σ-Ta$_{2}$Al, biaxially strained by +3.6% in the (110) plane / PET-OMAD-S (machine-learned potential) / volume per atom 17.5 Å³ per atom
rhombohedral CoCl$_{3}$ (space group R$\bar{3}$) / r²SCAN+rVV10 / volume per atom 19.8 Å³ per atom
tetragonal K$_{2}$HgGeSe$_{4}$ (space group I$\bar{4}$2m) / DFT-HSE06 / volume per atom 28.6 Å³ per atom
rhombohedral Mo$_{3}$W$_{3}$Si$_{2}$ (space group R32), biaxially strained by -1% in the (0001) plane / DFT-PBEsol / volume per atom 14.4 Å³ per atom
trigonal Mg$_{2}$PbCl$_{6}$ (space group P$\bar{3}$1m) / DFT (LDA) / volume per atom 23.6 Å³ per atom
orthorhombic RbNa$_{5}$As$_{2}$ (space group Immm), biaxially strained by -1% in the (010) plane / DFT-HSE06 / volume per atom 31.5 Å³ per atom
monoclinic Ba$_{2}$Mg$_{2}$Sb$_{3}$ (space group C2/m), [001] axis strained uniaxially by +0.5% / PET-OMat-S (machine-learned potential) / volume per atom 35.2 Å³ per atom
monoclinic La$_{2}$Zr$_{2}$O$_{7}$ (space group C2/m) / DFT-r2SCAN / volume per atom 18.2 Å³ per atom; vs measured: La2Zr2O7 (Fd-3m): volume = 14.35 Å³/atom (diffraction)
tetragonal V$_{3}$Zn$_{2}$ (space group I4/mmm), [110] axis strained uniaxially by +1% / PET-MAD-S 1.6 (machine-learned potential) / volume per atom 13.3 Å³ per atom
triclinic C$_{4}$H$_{5}$N$_{3}$O$_{2}$ (space group P1), under an applied pressure of 3 GPa / HSE06+D3 / volume per atom 8.3 Å³ per atom; vs measured: C4H5N3O2 (P1) at ambient pressure: volume = 9.69 Å³/atom (105 K, diffraction)
cubic MoMnFeZn (space group F$\bar{4}$3m) / DFT-PBEsol / volume per atom 12.2 Å³ per atom
Ti4WCu3 (space group P4/mmm), -4.5% biaxial strain in the (100) plane / EAM (force field) / volume per atom 14.9 Å³ per atom
monoclinic In$_{2}$HfBr$_{2}$I$_{4}$ (space group C2/m), biaxially strained by -3% in the (100) plane / DFT-HSE06 / volume per atom 38.8 Å³ per atom
tetragonal Ta$_{5}$NbSi$_{4}$ (space group P4/m) / optPBE-vdW / volume per atom 16.1 Å³ per atom
tetragonal YScGe (space group I4/mmm) / PET-OMat-S (machine-learned potential) / volume per atom 23.4 Å³ per atom
monoclinic Sn$_{9}$Ge$_{3}$Si$_{8}$ (space group C2), [001] axis strained uniaxially by +2% / PET-MAD-S 1.6+D3(BJ) (machine-learned potential) / volume per atom 26.7 Å³ per atom
rhombohedral H$_{4}$MnAs$_{3}$NS$_{6}$ (space group R3), biaxially strained by +0.75% in the (0001) plane / PET-OMat-S (machine-learned potential) / volume per atom 18.8 Å³ per atom; vs measured: unstrained H4MnAs3NS6 (R3): volume = 17.63 Å³/atom (93 K, diffraction)
rhombohedral Ti$_{2}$Co$_{3}$Ag$_{2}$ (space group R3m) / EAM (force field) / volume per atom 14.8 Å³ per atom
hexagonal CsRbLa$_{2}$O$_{4}$ (space group P$\bar{6}$m2) / LAK / volume per atom 21.0 Å³ per atom
orthorhombic Ti$_{5}$P$_{6}$ (space group Cmmm) / DFT-PBEsol / volume per atom 15.1 Å³ per atom
rhombohedral CdPbF$_{6}$ (space group R$\bar{3}$), under an applied pressure of 6 GPa / DFT-r2SCAN / volume per atom 13.5 Å³ per atom
monoclinic Ca$_{2}$AgBiS$_{4}$ (space group P2/m) / DFT-r2SCAN / volume per atom 23.0 Å³ per atom
monoclinic MnTaSe$_{3}$ (space group P2$_{1}$/m) / r²SCAN+rVV10 (remark: doubtful: it relaxed to a cell whose proportions differ from the given one's by over 8%) / volume per atom 20.7 Å³ per atom
AlIn3Br12 (space group C2) / HSE06+D3 / volume per atom 31.6 Å³ per atom
trigonal Co$_{2}$In$_{3}$ (space group P$\bar{3}$m1) / DFT-r2SCAN / volume per atom 17.9 Å³ per atom
cubic Co$_{5}$NiS$_{8}$ (space group F$\bar{4}$3m) / DFT-PBEsol / volume per atom 13.8 Å³ per atom
monoclinic KO3Cl (space group P21/m) / DFT-PBEsol / volume per atom 17.2 Å³ per atom; vs measured: volume = 17.05 Å³/atom (diffraction)
tetragonal BaSr$_{2}$CaMg$_{4}$Co$_{4}$Sn$_{8}$ (space group I4/mmm) / DFT-HSE06 / volume per atom 23.8 Å³ per atom
trigonal ThCu$_{2}$Sb$_{2}$ (space group P$\bar{3}$m1), biaxially strained by +2.25% in the (0001) plane / DFT-PBEsol / volume per atom 23.3 Å³ per atom
tetragonal CuMo$_{8}$ (space group I4/mmm) / PET-OMAD-S (machine-learned potential) / volume per atom 15.0 Å³ per atom
Mo3Co3Cu (space group R3m) / DFT-PBEsol / volume per atom 12.8 Å³ per atom
monoclinic C (space group C2/m), [100] axis strained uniaxially by -1% / SCC-DFTB (tight binding) / volume per atom 6.0 Å³ per atom; vs measured: unstrained C (Fd-3m): volume = 5.67 Å³/atom (293 K, diffraction)